Simulation summary

MgBeGe2AsP3 in P1 was studied in DFT (r2SCAN), where its volume equals 20.3 Å³ per atom. Sr3ZnAl3Si2 in P-62m was studied in PBEsol+D3(BJ), where its volume equals 21.6 Å³ per atom. GaAl3InBAs6 in Cm was studied in DFT (r2SCAN), where its volume equals 22.1 Å³ per atom. TiMo5 in P2/m was studied in HSE03, where its volume equals 15.4 Å³ per atom. SnPbSi2CGe3 in Cm was studied in PET-OMAD-S (machine-learned potential), where its volume equals 21.8 Å³ per atom. Within DFT (LDA), Sn2TaSe4Te2 in C2/m is found to have a volume of 25.5 Å³ per atom. Nb2Pd3 in Immm was studied in hybrid DFT (HSE06), where its volume equals 15.7 Å³ per atom. WTa5C6 in C222 was studied in DFT-PBEsol, where its volume equals 13.5 Å³ per atom. Within DFT (LDA), Ta2PdSb3 in P-4m2 is found to have a volume of 19.6 Å³ per atom. Within DFT (LDA), NaCdAs in F-43m is found to have a volume of 22.0 Å³ per atom. In the lab, NaCdAs (Pnma) shows a volume of 22.71 Å³/atom (diffraction). Li2GaBO4 in I-4 was studied in MACE-MPA-0 (machine-learned potential), where its volume equals 9.3 Å³ per atom. trigonal Li2ZrF6 was studied in DFT (r2SCAN), where its volume equals 10.9 Å³ per atom. In the lab, it shows a volume of 11.12 Å³/atom (diffraction). In4GaAs4Sb in R3m was studied in PET-OMat-S (machine-learned potential), where its volume equals 29.8 Å³ per atom. Within PET-OMat-S+D3(BJ) (machine-learned potential), Ba3Al2WO9 in P-3m1 is found to have a volume of 12.6 Å³ per atom. CdAl4As4Se in R3m was studied in DFT (LDA), where its volume equals 23.3 Å³ per atom. Within BEEF-vdW, NiAsS in Pmn2_1 is found to have a volume of 16.3 Å³ per atom. When NiAsS (P213) is measured, the volume is 15.28 Å³/atom (diffraction). Within DFT-PBEsol, Zn2PBr in I-42d is found to have a volume of 22.9 Å³ per atom. Cu3Rh4Ge2 in P-3m1 was studied in r2SCAN+rVV10, where its volume equals 12.9 Å³ per atom. Within PBEsol+D3, AsSBr in P21/m is found to have a volume of 24.0 Å³ per atom. Mg2Cd2SeS3 in P1 was studied in DFT (r2SCAN), where its volume equals 24.1 Å³ per atom. Within DFT (LDA), C3Si in Pmma is found to have a volume of 7.8 Å³ per atom. Within LAK, AlInTe2 in P4/mmm is found to have a volume of 29.3 Å³ per atom. MgZnCd2S2Se2 in Pm was studied in DFT (LDA), where its volume equals 23.9 Å³ per atom. Ta2NbAu6 in R-3m was studied in BEEF-vdW, where its volume equals 17.8 Å³ per atom.